| Crystal | Space group | Case | Theory | Result | expt. |
|---|---|---|---|---|---|
| B2 CoAl | Pm-3m | - | GGA-PBEsol | lattice parameter a 2.823 Å; density ρ 6.345 g/cm^3; average distance from each atom to its closest neighbor 2.444 Å; shortest Co–neighbor distance in the first coordination shell 2.444 Å; first-shell Co bond distance (max.) 2.444 Å | a = 2.854 Å (β), density = 6.1 g/cm³ |
| rock-salt SrSe | Fm-3m | - | GGA-PBEsol | lattice parameter a 6.201 Å; density ρ 4.640 g/cm^3; average distance from each atom to its closest neighbor 3.101 Å; shortest Se–neighbor distance in the first coordination shell 3.101 Å; first-shell Se bond distance (max.) 3.101 Å | a = 6.243 Å (NaCl type, 298 K), density = 4.53 g/cm³ (NaCl type, calculated (X-ray) density) |
| Cu$_2$Pt | I4/mmm, no. 139 | - | r²SCAN | lattice parameter a 2.797 Å; lattice parameter c 9.776 Å; density ρ 13.99 g/cm^3; average distance from each atom to its closest neighbor 2.516 Å | - |
| rutile germanium dioxide | - | - | GGA-PBEsol | lattice parameter a 4.426 Å; lattice parameter c 2.887 Å; density ρ 6.144 g/cm^3; average distance from each atom to its closest neighbor 1.885 Å; shortest distance between germanium and a neighbouring atom 1.885 Å | a = 4.4, c = 2.87 Å (C4 (rutile) type), density = 6.239 g/cm³ (tetragonal, 298 K) |
| wurtzite ZnO | P63mc | - | GGA-PBEsol | lattice parameter a 3.237 Å; lattice parameter c 5.225 Å; density ρ 5.698 g/cm^3; average distance from each atom to its closest neighbor 1.973 Å; shortest Zn–neighbor distance in the first coordination shell 1.973 Å; first-shell Zn bond distance (max.) 1.980 Å | a = 3.25, c = 5.206 Å (wurtzite, powder, biosynthesised at pH 12, crystallite size about 15 nm, X-ray diffraction), density = 5.68 g/cm³ (hexagonal (6mm), single crystal) |
| face-centered cubic lead | - | - | GGA-PBEsol | lattice parameter a 4.926 Å; density ρ 11.51 g/cm^3; average distance from each atom to its closest neighbor 3.483 Å | a = 4.92 Å (fcc), density = 11.4 g/cm³ (fcc, 298 K) |
| brucite MgH2O2 | P-3m1 | -1% uniaxial strain along [11-20] | PBE+D3(BJ) | lattice parameter a 3.151 Å; lattice parameter c 4.591 Å; density ρ 2.469 g/cm^3; average distance from each atom to its closest neighbor 1.190 Å; shortest O–neighbor distance in the first coordination shell 0.965 Å; first-shell O bond distance (max.) 0.965 Å | unstrained MgH2O2 (brucite, P-3m1): a = 3.147, c = 4.769 Å (299 K, X-ray diffraction), density = 2.34 g/cm³ |
| delafossite copper aluminum oxide | R-3m, no. 166 | - | GGA-PBEsol | lattice parameter a 2.849 Å; lattice parameter c 16.93 Å; density ρ 5.130 g/cm^3; average distance from each atom to its closest neighbor 1.868 Å | a = 2.86, c = 16.94 Å (3-layer polytype, powder), density = 5.104 g/cm³ (rhombohedral, X-ray) |
| LaCu2 | P6/mmm | - | GGA-PBEsol | lattice parameter a 4.273 Å; lattice parameter c 3.750 Å; density ρ 7.449 g/cm^3; average distance from each atom to its closest neighbor 2.678 Å; shortest Cu–neighbor distance in the first coordination shell 2.467 Å; first-shell Cu bond distance (max.) 2.467 Å | a = 4.346, c = 3.82 Å (300 K, powder X-ray diffraction) |
| B$_2$NP | P3m1, no. 156 | 4.5 GPa | r²SCAN | lattice parameter a 2.870 Å; lattice parameter c 4.832 Å; density ρ 3.209 g/cm^3; average distance from each atom to its closest neighbor 1.687 Å; shortest N–neighbor distance in the first coordination shell 1.592 Å; first-shell N bond distance (max.) 1.728 Å | - |
| TlY | R-3m, no. 166 | - | GGA-PBEsol | lattice parameter a 5.278 Å; lattice parameter c 6.469 Å; density ρ 9.362 g/cm^3; average distance from each atom to its closest neighbor 3.232 Å; Tl–neighbour distance averaged over the 8 closest atoms 3.233 Å | - |
| Al3PSb2 | I-4m2 | - | GGA-PBEsol | lattice parameter a 4.196 Å; lattice parameter c 17.77 Å; density ρ 3.773 g/cm^3; average distance from each atom to its closest neighbor 2.539 Å; shortest Sb–neighbor distance in the first coordination shell 2.634 Å; first-shell Sb bond distance (max.) 2.635 Å | - |
| nickeline (NiAs) | P63/mmc | -0.75% uniaxial strain along [0001] | GGA-PBEsol | lattice parameter a 3.608 Å; lattice parameter c 4.904 Å; density ρ 8.025 g/cm^3; average distance from each atom to its closest neighbor 2.417 Å; shortest Ni–neighbor distance in the first coordination shell 2.417 Å; first-shell Ni bond distance (max.) 2.452 Å | unstrained NiAs (NiAs type, P63/mmc): a = 3.61, c = 5.02 Å; unstrained NiAs (nickeline, P63/mmc): density = 7.78 g/cm³ (specific gravity) |
| GaBNP | P3m1, no. 156 | (0001) biaxial strain, ε = +1.2% | GGA-PBEsol | lattice parameter a 3.218 Å; lattice parameter c 5.338 Å; density ρ 4.355 g/cm^3; average distance from each atom to its closest neighbor 1.783 Å; shortest B–neighbor distance in the first coordination shell 1.577 Å; first-shell B bond distance (max.) 1.577 Å | - |
| GaYN$_2$ | P-4m2, no. 115 | (001) biaxial strain, ε = -3% | GGA-PBEsol | lattice parameter a 3.355 Å; lattice parameter c 5.016 Å; density ρ 5.490 g/cm^3; average distance from each atom to its closest neighbor 2.047 Å; shortest Ga–neighbor distance in the first coordination shell 1.996 Å; first-shell Ga bond distance (max.) 1.996 Å | - |
| alpha-Ta2C | P-3m1 | at 6 GPa | GGA-PBEsol | lattice parameter a 3.075 Å; lattice parameter c 4.889 Å; density ρ 15.50 g/cm^3; average distance from each atom to its closest neighbor 2.167 Å; shortest C–neighbor distance in the first coordination shell 2.167 Å; first-shell C bond distance (max.) 2.167 Å | Ta2C (Mo2C type, pseudohexagonal, P-3m1) at ambient pressure: a = 3.104, c = 4.941 Å; Ta2C (P-3m1) at ambient pressure: density = 15.1 g/cm³ (298 K) |
| BeCdSSe | P3m1 | -0.75% biaxial strain in the (0001) plane | GGA-PBEsol | lattice parameter a 3.769 Å; lattice parameter c 6.606 Å; density ρ 4.750 g/cm^3; average distance from each atom to its closest neighbor 2.279 Å; shortest Se–neighbor distance in the first coordination shell 2.193 Å; first-shell Se bond distance (max.) 2.193 Å | - |
| RuAl2 | I4/mmm | - | GGA-PBEsol | lattice parameter a 3.122 Å; lattice parameter c 8.423 Å; density ρ 6.273 g/cm^3; average distance from each atom to its closest neighbor 2.582 Å; Ru–neighbour distance averaged over the 14 closest atoms 2.778 Å | RuAl2 (Fddd): density = 6.206 g/cm³ (X-ray) |
| BaAlGeH | P3m1 | at 4 GPa | GGA-PBEsol | lattice parameter a 4.271 Å; lattice parameter c 4.876 Å; density ρ 5.129 g/cm^3; average distance from each atom to its closest neighbor 2.121 Å; shortest Al–neighbor distance in the first coordination shell 1.733 Å; first-shell Al bond distance (max.) 1.733 Å | BaAlGeH (P3m1) at ambient pressure: a = 4.345, c = 5.216 Å (300 K, diffraction) |
| TlNaO$_2$ | R-3m, no. 166 | (0001) biaxial strain, ε = -2% | GGA-PBEsol | lattice parameter a 3.300 Å; lattice parameter c 16.74 Å; density ρ 8.184 g/cm^3; average distance from each atom to its closest neighbor 2.327 Å; shortest Na–neighbor distance in the first coordination shell 2.436 Å; first-shell Na bond distance (max.) 2.436 Å | unstrained TlNaO2 (CsCl2I type, R-3m): a = 3.351, c = 16.52 Å |
| tetragonal lead titanate | - | - | GGA-PBEsol | lattice parameter a 3.861 Å; density ρ 7.924 g/cm^3; average distance from each atom to its closest neighbor 1.991 Å; first-shell O bond distance (max.) 1.967 Å | a = 3.902, c = 4.147 Å (tetragonal), density = 7.9 g/cm³ (single crystal) |
| hcp magnesium | - | - | GGA-PBEsol | lattice parameter a 3.184 Å; lattice parameter c 5.123 Å; density ρ 1.794 g/cm^3; average distance from each atom to its closest neighbor 3.153 Å; Mg–neighbour distance averaged over the 12 closest atoms 3.168 Å | a = 3.209, c = 5.209 Å (hcp), density = 1.74 g/cm³ (hex) |
| fcc gold | - | 2 GPa | GGA-PBEsol | lattice parameter a 4.067 Å; density ρ 19.45 g/cm^3; average distance from each atom to its closest neighbor 2.876 Å; shortest Au–neighbor distance in the first coordination shell 2.876 Å; first-shell Au bond distance (max.) 2.876 Å; volume change -1.108 % | Au (fcc, Fm-3m) at ambient pressure: a = 4.08 Å; Au (native gold, Fm-3m) at ambient pressure: density = 19.3 g/cm³ |
| hexagonal lithium iodate | - | - | GGA-PBEsol | lattice parameter a 5.407 Å; lattice parameter c 5.064 Å; density ρ 4.710 g/cm^3; average distance from each atom to its closest neighbor 1.882 Å | a = 5.48, c = 5.17 Å (E2_3), density = 4.51 g/cm³ (hexagonal) |